DFT results

With DFT (PBE), we obtain for Br substituting for S (next to 3 Sc) in a sheet of Sc2Ge2S5 (1 in 20) (remark: doubtful) an electron work function of 4.61 eV.
With B3LYP, we obtain for titanium incorporated on the gallium sublattice (site 1 of 2) in Ga2InP3 (space group P3m1, no. 156) (substitution level 1/8) (remark: doubtful) a calculated width of the largest electronic gap close to EF of 0.699 eV, a net spin magnetization integrated over the cell of 1 μB and a largest single-site spin moment (m_max) of 0.744 μB.
Calculations on a (100)-oriented BaPtSi3 surface (space group I4mm, no. 107) (6.6 Å slab) with WC yield a calculated band-gap energy of 0.00 eV. As measured, bulk BaPtSi3 (BaNiSn3 type, I4mm) has a band gap of 0 eV (a metal, no gap).
With DFT (PBE), we obtain for K2PbPBr (space group Cmmm, no. 65) an a of 6.775 Å, a b of 10.28 Å and an average nearest-neighbor distance around Br (CN = 6) of 3.260 Å.
With DFT (PBEsol), we obtain for a neutral Ti vacancy in ZrTiN2 (space group P4/mmm) (32-atom cell) a density of states N(E) averaged over approximately EF ± 0.4 eV of 0.396 states/eV per atom.
Calculations on a 2D slab of TiSn2Se6 (space group R-3, no. 148) (2L) with PBE+D3(BJ) yield a cleaving energy of 0.41 J m-2.
With r2SCAN meta-GGA, we obtain for ordered In0.375Ga0.125Al0.5 (space group Pm, no. 6) a mean atomic volume of 20.3 Å^3/atom.
With DFT (PBEsol), we obtain for the (11-20) surface of Al2NP (space group P3m1) (3.5 Å film) a calculated band-gap energy of 2.60 eV.
With WC, we obtain for a (001)-oriented ZnBi2O6 surface (space group P4_2/mnm, no. 136) (19.9 Å slab) (remark: doubtful: it includes the strain energy of another functional's geometry) an E_surf of 1.78 J m-2.
Calculations on a (010)-oriented ordered Ge0.5Si0.5O2 surface (space group P2_12_12, no. 18) (4.7 Å slab) with DFT (PBE) yield an average nearest-neighbour interatomic distance of 1.665 Å, a height difference between the highest and lowest nuclei in the film of 3.973 Å and a minimum nearest-neighbour distance of 1.623 Å.
With PBE+D3(BJ), we obtain for a 2D slab of ordered ZrSe1.5S0.5 (space group Cm, no. 8) (2L) an average nearest-neighbour interatomic distance of 2.616 Å, a vertical distance between the top and bottom atoms of 9.236 Å and an average interlayer spacing of 5.997 Å.
With DFT (PBE), we obtain for a neutral B vacancy in Co23B6 (space group Fm-3m) (29-atom cell) a mean outward NN displacement Δr around the defect of -0.045 Å and a max. displacement of host atoms of 0.057 Å.
With PBE+D3(BJ), we obtain for a sheet of TiSnS4 (space group C2/m) (2 layers) an average nearest-neighbour interatomic distance of 2.464 Å, a vertical distance between the top and bottom atoms of 8.624 Å and an average interlayer spacing of 5.688 Å.
With DFT (PBE), we obtain for a (100)-cut slab of ordered Sn0.5Si0.5 (approx. thickness 11 Å, Al instead of the outermost Si) an average nearest-neighbour interatomic distance of 2.851 Å, a vertical distance between the top and bottom atoms of 9.052 Å and a nearest-neighbour distance from a substitution site to the rest of the slab of 2.844 Å.
Calculations on a 2D slab of 2H-WTe2 (space group P6_3/mmc, no. 194) (1L nanosheet) with rSCAN yield a calculated band-gap energy of 1.10 eV. In experiments on WTe2 (1T' monolayer, Pmn21), the band gap is 0.06 eV (monolayer, film, ARPES).
With DFT (PBE), we obtain for a (11-20)-oriented ordered Sc0.5Ga0.5N surface (space group P3m1, no. 156) (5.1 Å slab) a calculated band-gap energy of 1.47 eV.
Calculations on Y4Sb2S3 (space group P-6m2, no. 187) with DFT (PBEsol) yield a mean atomic volume of 26.5 Å^3/atom.
Calculations on a (110)-oriented chalcopyrite AgInTe2 surface (9.0 Å slab) with DFT-LDA yield a VBM depth below vacuum of 5.27 eV.
With r2SCAN meta-GGA, we obtain for Lu2Si4TaNbO16 (space group P-4m2, no. 115) a CBM effective mass of 2.12 m₀.
Calculations on Cr substituting for W (site 1 of 3) in W2Se3Te (space group Cm) (1 in 8) with DFT (PBE) (remark: doubtful) yield a calculated width of the largest electronic gap close to EF of 0.366 eV and a calculated E_gap (HOMO-LUMO) of 0.366 eV.
Calculations on arsenic incorporated on the silicon sublattice (next to 9 Si, 2 Ti and 3 Zr) in ordered Zr0.5Ti0.5Si2 (space group F222, no. 22) (dopant: As, 6.25%) with DFT (PBEsol) yield an a of 4.932 Å, a b of 8.433 Å, a cell length c of 8.744 Å, an average bond length at the dopant site (14 nearest neighbors) of 2.914 Å and a volumetric strain based on volume per atom of 0.427 %.
Calculations on titanium incorporated on the vanadium sublattice in V2HfMoO8 (space group Cmmm, no. 65) (substitution level 1/4) with r2SCAN meta-GGA (remark: doubtful: it includes the strain energy of another functional's geometry) yield a substitutional energy of -2.16 eV.
Calculations on Cr5Te8 (space group P-3m1, no. 164) with DFT-LDA yield a density of states N(E) averaged over approximately EF ± 0.4 eV of 0.537 states/eV per atom, a spin polarization P close to the Fermi level of 58.49 % and a largest single-site spin moment (m_max) of 2.876 μB.
Calculations on a neutral tellurium-on-tungsten antisite defect (site 2 of 4) in ordered WSe0.25Te1.75 (space group Pm, no. 6) (24-atom supercell, referenced to the pure elements) with vdW-DF-cx (remark: doubtful: it includes the strain energy of another functional's geometry) yield a formation energy of 2.29 eV.
Calculations on AlIn3PAs3 (space group Pm, no. 6) with DFT (PBE) yield a compression modulus of 56 GPa.
Calculations on a (100)-oriented AlGa2N3 surface (space group Imm2, no. 44) (7.9 Å slab) with DFT (PBEsol) yield an E_vac − E_CBM of 3.91 eV.
Calculations on a (100)-oriented KIn4 surface (space group I4/mmm, no. 139) (4.9 Å slab) with DFT-LDA yield an electron work function of 3.66 eV.
Calculations on TaNbAsP (space group Imm2, no. 44) with PET-OMat-S (machine-learned potential) yield a ΔHf of -0.77 eV/atom.
With DFT-LDA, we obtain for a (11-20)-oriented CuPt-ordered Ga0.5Al0.5As surface (8.0 Å slab) an E_vac − E_CBM of 4.38 eV.
With PET-OMat-S+D3(BJ) (machine-learned potential), we obtain for ordered In0.5Ga0.5Se (space group P-3m1, no. 164) a mean atomic volume of 27.0 Å^3/atom.
With r2SCAN meta-GGA, we obtain for a neutral magnesium-on-lithium antisite defect in LiMgAs (space group F-43m, no. 216) (48-atom supercell, referenced to the pure elements) a formation energy of 1.65 eV.
Calculations on phosphorus incorporated on the tellurium sublattice (site 1 of 3) in ordered Sb2Se1.5Te1.5 (space group Pm, no. 6) (substitution level 1/12) with PBE+D3 yield a calculated E_gap (HOMO-LUMO) of 0.000 eV.